We ran PET-OMAD-S (machine-learned potential) on MgCd3S2Se2 (P3m1) and found that its volume is 25.9 Å³/atom.

When Pb5Ge11 (P3m1) is calculated with LDA, the volume is 26.3 Å³/atom.

When La2PbHfO6 (R-3) (at 3 GPa) is calculated with PBEsol, the volume is 15.4 Å³/atom.

We ran MEAM (force field) on Fe3Co3Ni4 (P4mm) and found that its volume is 11.3 Å³/atom.

We ran LDA on NiAs-type TiS and found that its volume is 13.9 Å³/atom. Experimentally, TiS (P63/mmc) has a volume of 15.18 Å³/atom (diffraction).

When wurtzite AlP (P63mc) (+1% biaxial strain in the (0001) plane) is calculated with PBEsol, the volume is 20.7 Å³/atom.

We ran GFN1-xTB (tight binding) on ordered PbSe0.875Te0.125 (C2/m) (+1% biaxial strain in the (100) plane) and found that its volume is 26.6 Å³/atom.

When GeScBiTe4 (Cccm) is calculated with PET-OMat-S (machine-learned potential), the volume is 32.0 Å³/atom.